DFT results

C18H14N2O2S2 in P21/c was studied in HSE06+D3(BJ), where its calculated band gap equals 2.70 eV. When it is measured, the optical gap is 2.46 eV (diffuse reflectance). TiZrSnSe6 in P312 was studied in TM (remark: doubtful: it includes the strain energy of another functional's geometry), where its formation energy equals -0.94 eV/atom. Lu3HfN4 in Cmmm (at the lattice parameters of Y3HfN4) was studied in LAK, where its calculated band gap equals 0.00 eV. Within HSE06, Pt5Ni in P4/mmm (AFM stacking of FM (110) layers) (remark: doubtful: it includes the strain energy of another functional's geometry) is found to have an energy relative to the ferromagnetic start of 198.1 meV per Ni atom. HfZr4C4N in I4/mmm was studied in SevenNet-l3i5 (machine-learned potential) (remark: without LO-TO splitting), where its highest zone-center phonon frequency equals 572 cm-1. Within PET-MAD-S 1.6 (machine-learned potential), Ti2PBi in P63/mmc is found to have a formation energy of -0.88 eV/atom. Within r2SCAN, BiO2 in I41/amd is found to have a volume of 17.6 Å³/atom. As measured, BiO2 (P21/m) has a volume of 23.80 Å³/atom (298 K, diffraction). Zn2Sb2O7 in C2/m (-1.2% [001] uniaxial strain) was studied in HSE06, where its volume equals 14.5 Å³/atom.